{"formula": "WNbTa3", "sg": "No. 12", "xc": "r2SCAN", "mean Bader charge (Ta) [e]": 0.23, "mean Bader charge (Nb) [e]": 0.17, "mean Bader charge (W) [e]": -0.88}
{"formula": "GdTi2O5", "sg": "Pbam", "xc": "r2SCAN+U", "electrons per atom (filled shells, Gd 5d)": 1.1, "band centre from the valence band top (filled shells, Gd 5d) [eV]": -5.64, "electrons per atom (filled shells, Gd 4f)": 7.1, "band centre from the valence band top (filled shells, Gd 4f) [eV]": -5.61, "electrons per atom (filled shells, Ti 3d)": 2.0, "band centre from the valence band top (filled shells, Ti 3d) [eV]": -5.02}
{"formula": "C16H18Cu4I4N6", "sg": "P-1", "xc": "r2SCAN+rVV10", "volume [Å³ per atom]": 12.3, "measured": "volume = 12.90 Å³/atom (223 K, diffraction)"}
{"formula": "α-OsP4", "sg": "P21/c", "xc": "r2SCAN", "mean Bader charge (Os) [e]": 0.16, "mean Bader charge (P) [e]": -0.04}
{"formula": "AlNi6Mg5", "sg": "No. 71", "xc": "r2SCAN", "mean Bader basin volume (Mg) [Å³]": 5.3, "mean Bader basin volume (Ni) [Å³]": 21.1, "mean Bader basin volume (Al) [Å³]": 7.6}
{"formula": "Al2Ga2Sr", "sg": "No. 139", "xc": "r2SCAN", "unscreened plasma energy of free electrons [eV]": 4.37, "least unscreened plasma energy over polarisations [eV]": 2.84, "lowest plasmon [eV]": 13.32, "sunlight absorbed by an opaque piece [%]": 42, "daylight through a 10 nm film [%]": 13, "width of hyperbolic range [eV]": 0.10}
{"formula": "AcLa2K3Te6", "sg": "No. 12", "xc": "HSE06", "calculated band gap [eV]": 2.30}
{"formula": "Y2HoSmN4", "sg": "No. 10", "xc": "r2SCAN", "distance to the next valence band [eV]": 0.00}